{"compound": "ordered Ta0.25Nb0.75N", "space_group": "C2", "system": "neutral tantalum on the niobium site (site 2 of 2), supercell size: 32 atoms, reference: pure elements", "method": "MACE-MPA-0 (machine-learned potential)", "formation energy [eV]": -0.04}
{"compound": "Ge3SSeTe", "space_group": "Cm", "system": "(010) surface plane, 8.0 Å thick film", "method": "r2SCAN", "ionization potential [eV]": 5.11}
{"compound": "BPS4", "space_group": "I-4", "method": "revTPSS", "calculated smallest direct gap [eV]": 2.679, "observed": "BPS4 (alloy, Ibam): band gap = 3.3 eV (UV-vis-NIR spectroscopy)"}
{"compound": "EuGe2-type CaSi2", "space_group": "P-3m1", "system": "neutral silicon monovacancy, Ca-rich limit, 27-atom supercell", "method": "r2SCAN", "remark": "doubtful: it includes the strain energy of another functional's geometry", "formation energy [eV]": 0.60}
{"compound": "BiInSb4Te9", "space_group": "Cm", "system": "two-dimensional (2D) nanosheet, 1 monolayer", "method": "PBEsol+D3(BJ)", "remark": "doubtful", "ionization potential [eV]": 4.88}
{"compound": "W-Rh compound WRh3", "space_group": "P63/mmc", "system": "(0001) surface plane, 8.8 Å thick film", "method": "WC", "D(E) averaged from about 0.2 eV below to about 0.2 eV above EF [states/eV per atom]": 1.152}
{"compound": "indium aluminum oxide InAlO3", "space_group": "R32", "method": "PBE", "unit-cell parameter a [Å]": 5.238, "lattice parameter c [Å]": 13.77, "density [g/cc]": 5.778, "average nearest-neighbor distance [Å]": 1.993, "average distance from In to its 6 nearest neighbors [Å]": 2.200}
{"compound": "Fe-Cu compound FeCu", "space_group": "P4/mmm", "method": "LDA", "magnetic moment [Bohr magnetons per atom]": 1.18, "observed": "FeCu (alloy, Fm-3m): saturation moment per atom = 1.162 μB (0 K, saturation magnetization)"}
{"compound": "CuAu-ordered GaP0.5As0.5", "space_group": "P-4m2", "system": "neutral gallium monovacancy, supercell size: 32 atoms, reference: pure elements", "method": "PBEsol", "formation energy [eV]": 3.76}
{"compound": "CuPt-ordered In0.5Ga0.5P", "method": "LDA", "formation energy per atom [eV per atom]": -0.18}
{"compound": "AsCa3O8P", "space_group": "R3m", "method": "LDA", "remark": "doubtful", "directional harmonic mean hole mass ⟨1/mh*⟩⁻¹ [m0]": 2.283}
{"compound": "ordered Mg1.5Zn0.5Cd3In3", "space_group": "P1", "method": "PBEsol", "calculated band gap [eV]": 0.00}